Simulation summary

compound; symmetry; functional; remark; volume per atom [Å³ per atom]; experiment
ordered Hf0.5Zr0.5WO4; C222; DFT (PBE); -; 13.0; -
ordered Sn0.625Ge0.125Si0.25; I-42m; DFT (PBEsol); -; 29.2; -
NiPdMn2; I4/mmm; PET-OMat-S (machine-learned potential); not the ground state; 13.7; -
ordered Sc0.25Ga0.5Al0.25N; P2/m; DFT (PBEsol); -; 9.6; -
InGa4AlN6 (indium gallium aluminum nitride); P3; GFN1-xTB (tight binding); -; 13.4; -
AlSi2; R-3m; PET-OMat-S (machine-learned potential); -; 17.6; -
CrMoB4 (chromium molybdenum boride); Immm; DFT (PBEsol); -; 8.1; -
hcp Cu; -; optB88-vdW; -; 12.0; Cu (Fm-3m): volume = 11.50 Å³/atom (diffraction)
ordered Rb0.5Na0.5O; Pmmn; PBE+D3; -; 17.7; -
CoNiSi2; Pmn21; MACE-MPA-0 (machine-learned potential); -; 11.8; -
HfSiO4; Cmmm; SevenNet-0 (machine-learned potential); -; 10.3; HfSiO4 (I41/amd): volume = 10.73 Å³/atom (diffraction)
Ca6Ag6As5P; P-6; PET-OMat-S (machine-learned potential); -; 21.6; -
ordered In0.5Ga0.5Bi; P-4m2; DFT (LDA); -; 26.9; -
Cd2SeS; P-4m2; Stillinger-Weber (force field); -; 26.2; -
vacancy-ordered double perovskite Rb2WCl6; Fm-3m; PET-OMAD-S (machine-learned potential); -; 26.5; volume = 27.42 Å³/atom (293 K, diffraction)
SrPd2P2; I4/mmm; PET-MAD-S 1.6 (machine-learned potential); -; 17.6; volume = 17.48 Å³/atom (diffraction)